DFT results

According to r2SCAN+rVV10, Ba2Pd4GaSn in P21/m has a V/N of 22.4 Å^3/atom.
According to r²SCAN, KBi(SeO4)2 in R-3 has a V/N of 15.6 Å^3/atom.
At the r2SCAN+rVV10 level, Hf2CS2 in P-3m1 shows a V/N of 17.9 Å^3/atom.
According to r²SCAN, MnFe2Se4 in I-4 has a V/N of 24.6 Å^3/atom.
According to r²SCAN, LaAuAs2 in Pnma has a V/N of 22.8 Å^3/atom.
At the r2SCAN+U level, Rb2MnF5 in P4/mmm shows a V/N of 18.9 Å^3/atom.
According to GGA-PBE, Li2EuCu2Ge2 in R-3m has a V/N of 17.7 Å^3/atom.
According to r²SCAN, Sr3MgSn2 in P21/m has a V/N of 34.0 Å^3/atom.
At the r²SCAN level, LiPt4Zn3 in P4/mmm shows a V/N of 13.7 Å^3/atom.
At the HSE06 level, hexagonal FeInO3 shows a V/N of 11.7 Å^3/atom. Experiment gives it a volume of 11.67 Å³/atom (296 K, diffraction).
According to r²SCAN, Li3Mg2ZnN3 in Imm2 has a V/N of 10.0 Å^3/atom.
According to r²SCAN, Mn2Ir4ZnGa in P4/mmm has a V/N of 13.7 Å^3/atom.
At the r2SCAN+U level, Rb2LiVF6 in Fm-3m shows a V/N of 13.8 Å^3/atom.
At the r2SCAN+U level, CsKVF7 in Cmme shows a V/N of 18.0 Å^3/atom.
According to r2SCAN+rVV10, NbIBr2Cl in Immm has a V/N of 30.2 Å^3/atom.
According to r2SCAN+rVV10, Pr2Br3Cl3 in P-6 has a V/N of 27.7 Å^3/atom.